First-principles data

Formula	Symmetry	Case	Theory	Theoretical band-gap energy [eV]	experiment
monoclinic Cd$_{3}$Hg$_{3}$Se$_{2}$Te$_{4}$	Cm	-	r2SCAN+rVV10	0.23	-
hexagonal NaAlAsH	P6$_{3}$mc	under an applied pressure of 6 GPa	HSE06	2.73	-
orthorhombic Fr$_{2}$CuAgTiS$_{4}$	C222	[010] axis strained uniaxially by -2%	r²SCAN	1.89	-
tetragonal LaGe$_{2}$TaO$_{8}$	I-4m2	-	DD-r2SCANH+SOC	5.56	-
RaGa2H6	R3m	-	DD-RSH-CAM	4.52	-
triclinic Zn$_{3}$CdAl$_{4}$As$_{4}$O$_{4}$	P1	-	HSE06	1.33	-
PtRh2	Cmcm	-	HSE06	0.00	-
GaAl3N4	P-43m	at 5 GPa	DD-RSH-CAM	5.46	GaAl3N4 (alloy, P63mc): band gap = 5.2 eV (film, doped, 295 K, photoluminescence)
cubic Rb$_{2}$LiRhF$_{6}$	Fm-3m	-	GLLB-SC	3.84	-
tetragonal aluminum phosphate	I-4	-	GGA-PBEsol	5.77	AlPO4 (phase not stated): optical gap = 8.1 eV
monoclinic CrCoNi$_{3}$	Cm	-	HSE12s	0.00	-
hexagonal cobalt monoboride	P6$_{3}$/mmc	-	HSE12s	0.00	CoB (Pnma): band gap = 0 eV (a metal, no gap)
rhombohedral CaLaAsTe	R3m	-	GGA-PBEsol	0.62	-
WSi2	Fmmm	-	GGA-PBEsol	0.00	WSi2 (hexagonal, P6222): band gap = 0.4 eV (film, thermal gap from intrinsic region above 800 K, metastable phase, sheet resistivity vs temperature)
trigonal Ga$_{5}$Sb$_{3}$N$_{6}$As$_{2}$	P3m1	in the Ga$_{5}$Al$_{3}$N$_{6}$As$_{2}$ lattice	HSE06	0.00	-
hexagonal Sc$_{2}$CSe	P6$_{3}$/mmc	in the Y$_{2}$CSe lattice	HSE12s	0.55	-
tetragonal Cs$_{2}$GeF$_{2}$Cl$_{4}$	I4/mmm	biaxial ε$_{∥}$ = +1%, (001) plane	DD-PBE0	6.85	-
SrCaCd4O6	C2	-	HSE06	2.22	-
cubic VIr	Pm-3m	-	TM	0.00	-
orthorhombic Zr$_{3}$NiO	Cmcm	biaxial ε$_{∥}$ = +1%, (001) plane	HISS	0.00	-
rhombohedral CdAl$_{4}$P$_{4}$Te	R3m	-	HISS	1.06	-
Zr3Zn	Pm-3n	-	r²SCAN	0.00	-
PbGe4S2Se3	R3m	-	HSE06	0.78	-
Cs2H2FBr3	Fmm2	on the lattice of Cs2H2FCl3	ωB97X	9.30	-